Calculated properties

A neutral O vacancy (next to 1 Ga and 2 Si) in CuGaSi2O6 (R3) (40-atom cell) was studied in MS-PBEl, where its calculated widest DOS gap near the Fermi level E<sub>F</sub> equals 1.032 eV and its calculated energy of the lowest unoccupied state relative to the highest occupied state equals 1.032 eV.
Cu1 In1 Mg1 Te3 (Cm) was studied in HSE06, where its calculated widest DOS gap near the Fermi level E<sub>F</sub> equals 1.369 eV and its calculated energy of the lowest unoccupied state relative to the highest occupied state equals 1.369 eV.
Within r2SCAN+D3(BJ)-ATM, ordered Ga<sub>0.875</sub>Al<sub>0.125</sub>Te<sub>0.25</sub>Se<sub>0.75</sub> (P3m1) is found to have a calculated widest DOS gap near the Fermi level E<sub>F</sub> of 1.143 eV and a calculated energy of the lowest unoccupied state relative to the highest occupied state of 1.143 eV.
Within AM05, bismuth on the germanium site (Bi<sub>Ge</sub>) (9-fold site) in Ge5 Pt5 Ta4 (P1) (on 1 of 10 sublattice sites) is found to have a calculated widest DOS gap near the Fermi level E<sub>F</sub> of 1.032 eV and a calculated energy of the lowest unoccupied state relative to the highest occupied state of 0.000 eV.
Within TASK, ordered GaSe<sub>0.625</sub>S<sub>0.375</sub> (P3m1) is found to have a calculated widest DOS gap near the Fermi level E<sub>F</sub> of 2.268 eV and a calculated energy of the lowest unoccupied state relative to the highest occupied state of 2.268 eV.
Nitrogen on the oxygen site (N<sub>O</sub>) (site 3 of 3) in lutetium pyrogermanate (Lu<sub>2</sub>Ge<sub>2</sub>O<sub>7</sub>) (C2/m) (on 1 of 21 sublattice sites) was studied in HSE06, where its calculated widest DOS gap near the Fermi level E<sub>F</sub> equals 3.053 eV, its calculated energy of the lowest unoccupied state relative to the highest occupied state equals 3.053 eV, its net spin magnetization integrated over the cell equals 1 Bohr magnetons and its largest local magnetic moment (spin contribution) equals 0.656 Bohr magnetons.
Within evGW0@r2SCAN, titanium on the indium site (Ti<sub>In</sub>) in ordered In<sub>0.2</sub>Al<sub>0.8</sub>P<sub>0.4</sub>As<sub>0.6</sub> (I-4m2) (on 1 of 5 sublattice sites) (remark: doubtful) is found to have a calculated widest DOS gap near the Fermi level E<sub>F</sub> of 1.468 eV.
Experimentally, undoped Cd2 Se3 Zn1 (alloy, P63mc) has a band gap of 1.99 eV (295 K, photoluminescence). Within HSE06, silver on the cadmium site (Ag<sub>Cd</sub>) (site 2 of 2) in Cd2 Se3 Zn1 (P3m1) (on 1 of 8 sublattice sites) is found to have a calculated widest DOS gap near the Fermi level E<sub>F</sub> of 1.360 eV and a calculated energy of the lowest unoccupied state relative to the highest occupied state of 0.000 eV.